Co2ZnGe (cobalt zinc germanide) in #123 by MACE-MPA-0 (machine-learned potential) → energy of formation -0.1 eV per atom
TiOsRuSi (titanium osmium ruthenium silicide) in #216 by PET-MAD-S 1.6 (machine-learned potential) → energy of formation -0.9 eV per atom
BaCu2Si (barium copper silicide) in #194 by r2SCAN → energy of formation -0.3 eV per atom
MgSb2F8 in C2/m by PET-MAD-S 1.6+D3(BJ) (machine-learned potential) → energy of formation -2.8 eV per atom
In3Ga3STe5 in Cm by PET-OMat-S+D3(BJ) (machine-learned potential) → energy of formation -0.3 eV per atom
Ag7AuAl2Sb (silver gold aluminum antimonide) in #8 by HSE06 → energy of formation -0.1 eV per atom
ordered Cs1.5K1.5H2F in #5 by r2SCAN → energy of formation -1.1 eV per atom
Ag2AuNTe4 in #113 by HSE06 → energy of formation 0.4 eV per atom
V2MnNi3Ga2 in Pn-3m by BEEF-vdW (remark: doubtful: it includes the strain energy of another functional's geometry) → energy of formation -0.3 eV per atom
FeCoNi3 intermetallic in #8 by optB86b-vdW (remark: doubtful: it includes the strain energy of another functional's geometry) → energy of formation 0.0 eV per atom
rhombohedral lanthanum gallium oxide in #167 by r2SCAN → energy of formation -3.0 eV per atom
SrCeN2 in R-3m by PBEsol → energy of formation -1.3 eV per atom
V2Pt intermetallic in #69 by r2SCAN → energy of formation -0.4 eV per atom
ordered Hf0.25Ti0.75TaCr in #10 by r2SCAN → energy of formation 0.2 eV per atom
L12 Co3Pd by r2SCAN → energy of formation 0.0 eV per atom
α-quartz silicon dioxide in #154 by PBEsol+D3(BJ) (remark: doubtful: it includes the strain energy of another functional's geometry) → energy of formation -2.8 eV per atom [measured: formation enthalpy = -910.9 kJ/mol (298 K, Kubaschewski thermochemical tables)]
MgSc4PdCu2 in R-3m by HSE06 (remark: doubtful: it includes the strain energy of another functional's geometry) → energy of formation -0.4 eV per atom
Hf2Cu2Ga intermetallic in #127 by r2SCAN → energy of formation -0.3 eV per atom
ordered In0.6Ga0.4P0.2Sb0.8 in #160 by PBEsol → energy of formation 0.0 eV per atom
Nb5Ge in Cmmm by PET-OMat-S (machine-learned potential) → energy of formation -0.2 eV per atom
InGa3Te2Se2 in Cm by r2SCAN (remark: doubtful: it includes the strain energy of another functional's geometry) → energy of formation -0.5 eV per atom
V2WFe in Fm-3m by r²SCAN+rVV10 (remark: doubtful: a missing or small moment may come from starting with too little spin, or none) → energy of formation 0.0 eV per atom
Y3Au5 intermetallic in #189 by optB88-vdW → energy of formation -0.9 eV per atom
WMo2S3Te3 in #8 by optPBE-vdW (remark: doubtful: it includes the strain energy of another functional's geometry) → energy of formation -0.5 eV per atom
Na4BaAs2 (sodium barium arsenide) in #166 by HSE06 → energy of formation -0.7 eV per atom
Ca2ScIn3O8 in Cm by r2SCAN → energy of formation -2.6 eV per atom
Ta4GaTe3SeS4 in #160 by HSE06 → energy of formation -0.9 eV per atom
ScInS2 in P63/mmc by PET-OMat-S (machine-learned potential) → energy of formation -1.3 eV per atom
Ca3Nb3Ir6Al2Zn in F222 by r²SCAN-L (remark: doubtful: it includes the strain energy of another functional's geometry) → energy of formation -0.6 eV per atom
ordered In0.2Al0.8As0.2Sb0.8 in #160 by MS1 (remark: doubtful: it includes the strain energy of another functional's geometry) → energy of formation -0.2 eV per atom
MgLi2SiSe2S2 in #5 by r2SCAN → energy of formation -1.2 eV per atom
Mo6CoRh intermetallic in #200 by SevenNet-0 (machine-learned potential) → energy of formation -0.1 eV per atom